Simulation summary

monoclinic ordered W0.5Mo0.5Ge0.5Si1.5 in No. 6, +1% biaxial strain in the (001) plane by DFT (PBEsol) -> volume 13.9 Å³ per atom
orthorhombic MnFe2Pd4Pt5 in No. 25, +1% uniaxial strain along [010] by CHGNet 0.3.0 (machine-learned potential) -> volume 14.9 Å³ per atom
cubic Ca3BiCl3 in No. 221 by PET-OMat-S+D3(BJ) (machine-learned potential) -> volume 30.4 Å³ per atom
rhombohedral Ge2C3 in No. 166 by GFN1-xTB (tight binding) (remark: doubtful: it relaxed to a cell whose proportions differ from the given one's by over 8%) -> volume 11.7 Å³ per atom
cubic Li2IrGa in No. 216 by DFT (PBEsol) -> volume 13.2 Å³ per atom; vs lab value: Li2IrGa (Fm-3m): volume 13.77 Å³/atom (diffraction)
rhombohedral InBPAs in No. 160 by DFT (PBEsol) -> volume 17.8 Å³ per atom
cubic hafnium silicate in No. 216 by rev-vdW-DF2 -> volume 23.0 Å³ per atom; vs lab value: HfSiO4 (I41/amd): volume 10.73 Å³/atom (diffraction)
rhombohedral ordered Ge2.5Si0.5N4 in No. 166 by MACE-MPA-0+D3(BJ) (machine-learned potential) -> volume 9.7 Å³ per atom
trigonal ordered Zr0.5Ti0.5S2 in No. 164 by DFT-LDA -> volume 19.2 Å³ per atom
Ga2B2N3As in R3m, at 1 GPa by rev-vdW-DF2 -> volume 10.7 Å³ per atom
hexagonal nickel ditelluride in No. 194 by DFT-LDA -> volume 22.6 Å³ per atom; vs lab value: NiTe2 (P-3m1): volume 22.94 Å³/atom (diffraction)
monoclinic Ni3Fe in No. 12, +0.5% biaxial strain in the (001) plane by revPBE -> volume 11.4 Å³ per atom; vs lab value: unstrained Ni3Fe (Pm-3m): volume 11.14 Å³/atom (diffraction)